Compound	Symmetry	lab value	Method	Result
Ti-Ta-W compound TiTa$_{8}$W$_{2}$	#12	-	r²SCAN	average Bader volume of Ti 11.0 Å³; average Bader volume of Ta 17.7 Å³; average Bader volume of W 20.1 Å³
yttrium antimonide (Y$_{5}$Sb$_{3}$)	#193	-	r²SCAN+rVV10	ρλ along the worst axis 38.9 ×10⁻¹⁶ Ω m²; transport spin polarization 26 %
Rb2Al2Sb2O7	P-3m1	-	r²SCAN	ΔE(VB1–VB2) 0.06 eV
C$_{4}$H$_{16}$Cl$_{4}$N$_{2}$O$_{2}$Pd	#14	-	r²SCAN+rVV10	heat of formation -0.56 eV atom⁻¹
KV$_{2}$SbO$_{8}$	#62	-	r²SCAN	effective mass of electrons 3.70 m_0
Ba-Pt-Ag-Zn compound Ba$_{2}$PtAgZn	#11	-	r²SCAN	color coordinate L* 73; CIELAB red-green coordinate a* 1; CIE 1976 b* coordinate 2; CIE 1976 a,b chroma 3
scandium osmium carbide (Sc$_{3}$OsC$_{4}$)	#12	-	r²SCAN	ε$_{2}$ at 3 eV excluding the intraband (Drude) term 14; ε$_{2}$ at 5 eV excluding the intraband (Drude) term 7.9
SrCaPt10	Pmmm	-	r²SCAN	color coordinate L* 84; CIELAB red-green coordinate a* -1; CIE 1976 b* coordinate 3; CIE 1976 a,b chroma 3
Sr-Ag-In compound Sr$_{2}$AgIn$_{5}$	#63	-	r²SCAN	ε$_{2}$ at 0.5 eV excluding the intraband (Drude) term 52; ε$_{2}$ at 0.75 eV excluding the intraband (Drude) term 49; ε$_{2}$ at 1 eV excluding the intraband (Drude) term 37; ε$_{2}$ at 1.25 eV excluding the intraband (Drude) term 32; ε$_{2}$ at 1.5 eV excluding the intraband (Drude) term 33; ε$_{2}$ at 2 eV excluding the intraband (Drude) term 24
rubidium molybdenum bromide (Rb$_{3}$Mo$_{2}$Br$_{9}$)	#194	-	r²SCAN+U+rVV10	net magnetic moment μ 0.00 μB/atom
lanthanum nickel silicide (La$_{2}$Ni$_{3}$Si$_{2}$)	#14	-	r²SCAN	free-carrier plasma energy without interband screening 1.77 eV; lowest principal unscreened plasma frequency 1.55 eV; lowest-energy plasmon 13.77 eV; fraction of incident sunlight absorbed by an opaque specimen 44 %; visible transmittance T$_{vis}$ at a film thickness of 10 nm 26 %; spectral width of the indefinite-permittivity range 0.00 eV
neodymium iridium germanide (NdIrGe)	#62	-	r²SCAN	reflectance at a wavelength of 450 nm 47 %; reflectance at a wavelength of 550 nm 43 %; reflectance at a wavelength of 633 nm 49 %; reflectance at a wavelength of 650 nm 50 %
Ni-Ir-Pt compound Ni$_{2}$IrPt	#123	-	r²SCAN	spectral width of the indefinite-permittivity range 0.00 eV; avg. Im ε$_{inter}$ for λ from 800 to 2500 nm 110
Ta-Rh-Al compound TaRhAl$_{2}$	#123	-	r²SCAN	DOS at the Fermi level (SOC included) 0.29 per eV per atom; cohesive energy with SOC 5.71 eV atom⁻¹
W2O4(PO4)	P212121	-	HSE06	largest sphere-integrated W moment magnitude 0.25 μB
Cs-Na-Bi compound Cs$_{3}$Na$_{3}$Bi$_{2}$	#156	-	r²SCAN+rVV10	effective mass of electrons 0.13 m_0
NaCaNpCl6	P-31c	-	r²SCAN+U	heat of formation -2.42 eV atom⁻¹
Zr-Pd-Cu compound ZrPd$_{2}$Cu	#139	-	r²SCAN	shear modulus μ 63.3 GPa; modulus of elasticity in tension 169 GPa; transverse contraction ratio 0.34; ρ 9.85 g/cm³; bulk modulus (K) 171 GPa; A$_{U}$ 0.86
Li3Fe2(PO4)2F2	P-1	-	r²SCAN+U	minimum P–O interatomic distance 1.52 Å; minimum Li–F interatomic distance 1.89 Å; minimum Fe–O interatomic distance 1.95 Å
Ag$_{2}$PdCl$_{2}$F$_{2}$	#64	-	r²SCAN	principal component of the electric field gradient at the silver site -4.22 ×10²¹ V/m²; asymmetry parameter of the electric field gradient at Ag 0.70; principal component of the electric field gradient at the chlorine site 10.6 ×10²¹ V/m²; asymmetry parameter of the electric field gradient at Cl 0.94; magnitude of the Cl quadrupole coupling constant 20.9 MHz; maximum chlorine nuclear quadrupole resonance (NQR) frequency 11.9 MHz
La-Ru-Ag-Ga compound La$_{2}$RuAgGa	#11	-	r²SCAN	N(E$_{F}$) 0.60 per eV per atom
GdHO	#216	-	r²SCAN	antiferromagnetic ordering temperature 3.5 K; T$_{ord}$ (mean field) 10 K; Curie-Weiss temperature θ$_{CW}$ -34 K; energy span of the magnon dispersion 1.1 meV; maximum magnon velocity 0.43 km s⁻¹
C$_{28}$H$_{28}$CuN$_{2}$O$_{8}$	#2	-	r²SCAN+rVV10 shifted to the HSE06 gap	energy at which direct absorption first reaches 1 per micrometre 4.30 eV; computed absorption onset relative to the band gap 1.44 eV; energy at which direct absorption first reaches 10 per micrometre 4.87 eV; direct optical absorption coefficient α at λ = 589 nm 0.00 per μm; limiting efficiency of a 0.5-micrometre-thick solar cell based on the direct absorption spectrum 0.8 %
hexagonal SrAl$_{2}$O$_{4}$	#173	SrAl2O4 (P21): optical gap = 6.5 eV (onset of fundamental absorption in VUV spectra)	GW (G0W0@r²SCAN)	computed E$_{g}$^dir 7.19 eV; quasiparticle weight at the valence band maximum 0.80; QP renormalization factor Z$_{CBM}$ 0.87; computed fundamental gap including spin–orbit effects 7.19 eV; computed E$_{g}$^dir (with SOC) 7.19 eV
Hf2Fe5B4	Fmmm	-	r²SCAN	DOS at the Fermi level (SOC included) 0.48 per eV per atom; cohesive energy with SOC 5.77 eV atom⁻¹
barium silver titanium oxide (BaAg$_{2}$TiO$_{4}$)	#23	-	r²SCAN	principal component of the electric field gradient at the titanium site 2.20 ×10²¹ V/m²; asymmetry parameter of the electric field gradient at Ti 0.54; magnitude of the Ti quadrupole coupling constant 13.1 MHz; maximum titanium nuclear quadrupole resonance (NQR) frequency 2.73 MHz; principal component of the electric field gradient at the oxygen site 4.14 ×10²¹ V/m²; asymmetry parameter of the electric field gradient at O 0.27
CsBi5S8	C2/m	-	r²SCAN+rVV10	heat of formation -0.58 eV atom⁻¹
HfTiN2	P63/mmc	-	r²SCAN	mean atomic volume 10.7 Å³ per atom
Rb3BiCd2O6	C2/m	-	HSE06	computed E$_{g}$^dir 2.64 eV; computed fundamental gap including spin–orbit effects 2.51 eV; computed E$_{g}$^dir (with SOC) 2.66 eV
strontium zirconium arsenide (SrZrAs$_{2}$)	#160	-	r²SCAN+rVV10	spectral width of the indefinite-permittivity range 0.10 eV; avg. Im ε$_{inter}$ for λ from 800 to 2500 nm 14
V-Mn-Al compound V$_{3}$Mn$_{2}$Al$_{3}$	#71	-	r²SCAN	computed band-gap energy 0.00 eV
Mn4AlGe	Pmc21	-	r²SCAN	manganese 3d occupation number per atom 5.7; barycentre of the filled part of the Mn 3d band referenced to the Fermi energy -2.89 eV; aluminum 3p occupation number per atom 2.7; barycentre of the filled part of the Al 3p band referenced to the Fermi energy -3.55 eV; germanium 4s occupation number per atom 1.5; barycentre of the filled part of the Ge 4s band referenced to the Fermi energy -9.34 eV